DFT results

Calculations on F2K3N4Rb (Cm) (at 15 GPa) with GGA-PBEsol yield an electronic DOS in a window of about ±0.2 eV centered on the Fermi energy of 0.317 states/eV per atom. With GGA-PBEsol, we obtain for Ba2Li2SSe4Zr (Cm) a volume per atom of 25 Å³ per atom. Calculations on AlAu2Pd2 (I4/mmm) with r²SCAN yield an electron-phonon resistivity at 300 K of 7 μΩ-cm. With r²SCAN, we obtain for Ag2K (Imma) a volume per atom of 27 Å³ per atom. Calculations on PbS5Sn4 (R-3m) with HSE yield a volume per atom of 25 Å³ per atom. Calculations on Hg4Se4SnTe2Zn (Cm) (at 4 GPa) with PBE0 yield a calculated electronic band gap of 1.1 eV. With HSE, we obtain for Cs2InP (Amm2) a calculated electronic band gap of 0.7 eV. Calculations on Ca2PdZn3 (R-3m) with MACE-MPA-0 (machine-learned potential) yield a volume per atom of 20 Å³ per atom. As measured, Zn0.75Mg0.25S (alloy, P63mc) has a band gap of 3.95 eV (film, 300 K, optical transmission). With GGA-PBEsol, we obtain for MgS4Zn3 (P-43m) a calculated min. direct gap of 2.304 eV. With MS2, we obtain for BaSrCa2P2O (I4mm) a calculated electronic band gap of 1.1 eV. Calculations on sodium lutetium sulfide (R-3m) (+3% biaxial strain in the (0001) plane) with GGA-PBEsol yield a strain energy Es of 14.41 meV per atom and a mean in-plane stress (negative in compression) of 3.506 GPa. Calculations on magnesium oxide (Fm-3m) (+1.5% uniaxial strain along [111]) with r²SCAN yield a strain energy Es of 2.198 meV per atom and a σ (uniaxial, tension positive) of 5.449 GPa. Calculations on Li2S4SiZn (I-42m) with GGA-PBEsol yield an electron band mass of 0.28 m_e. With r²SCAN, we obtain for CGeSi5Sn (Pmm2) an electronic DOS in a window of about ±0.2 eV centered on the Fermi energy of 0.059 states/eV per atom. Calculations on Sr2MgAs2 (Cmc21) with DD-r²SCANH yield a calculated electronic band gap of 2.3 eV. Calculations on Sc2CoIn (P4/mmm) (-0.5% biaxial strain in the (100) plane) with HISS yield an electronic DOS in a window of about ±0.2 eV centered on the Fermi energy of 0.329 states/eV per atom, a spin polarisation near the Fermi level of 5.84 %, a largest local spin magnetic moment μ_spin of 1.845 Bohr magnetons, a strain energy Es of 0.197 meV per atom and a mean in-plane stress (negative in compression) of -0.499 GPa.